VCr2AlB4 in Pmmm, no spin | DFT (r2SCAN) | K0: 261 GPa
vacancy-ordered double perovskite rubidium hexabromopalladate(IV) in Fm3̄m, No. 225 | r²SCAN+rVV10 | K0: 19 GPa
Sc₅Si₂Bi₂ in Cmce, No. 64 | DFT (r2SCAN) | K0: 73 GPa
Ho₄In₃ in R3̄, No. 148 | r²SCAN+rVV10 | K0: 64 GPa
TmMnGe in P6̄2m, No. 189 | DFT (r2SCAN) | K0: 86 GPa
FeAlO(PO4) in P21/c | r²SCAN+U | K0: 91 GPa
K₂CdTe₂ in Ibam, No. 72 | r²SCAN+rVV10 | K0: 19 GPa
Rh₃TlSnS₂ in R3̄m, No. 166 | r²SCAN+rVV10 | K0: 117 GPa
La7Ir5 in C2/m | r²SCAN+rVV10 | K0: 44 GPa
Nb₅Ga₄ in P6₃/mcm, No. 193 | DFT-LDA | K0: 184 GPa
Cu2ZnSiSe2S2 in C2 | r²SCAN+rVV10 | K0: 83 GPa
orthorhombic diantimony triselenide | r²SCAN+D4 | K0: 24 GPa [experiment: bulk modulus = 30 GPa (powder, pressure-volume equation of state)]
YAg₂ in I4/mmm, No. 139 | r²SCAN+rVV10 | K0: 87 GPa
HgCdSeS in R3m | r²SCAN+rVV10 | K0: 58 GPa
ZnBeTe₂ in I4̄2d, No. 122 | DFT (r2SCAN) | K0: 54 GPa
La₂Au in Pnma, No. 62 | DFT (r2SCAN) | K0: 46 GPa
Tl₂ZrS₃ in P2₁/m, No. 11 | r²SCAN+rVV10 | K0: 38 GPa
Sr₂(O₂)F₂ in C2/m, No. 12 | DFT (r2SCAN) | K0: 77 GPa
Ca₁₂V₇ReO₃₂ in P1, No. 1 | DFT (r2SCAN) | K0: 84 GPa
Cu₂HgSiTe₃S in Cm, No. 8 | r²SCAN+rVV10 | K0: 60 GPa
ScGeTe₄ in Cmc2₁, No. 36 | r²SCAN+D4 | K0: 23 GPa
VFe₃Si₂ in P3̄m1, No. 164 | DFT (r2SCAN) | K0: 239 GPa
Ti₃V₂N₃ in I4/mmm, No. 139 | DFT (r2SCAN) | K0: 261 GPa
LaHfPd6 in P4/mmm | DFT (r2SCAN) | K0: 147 GPa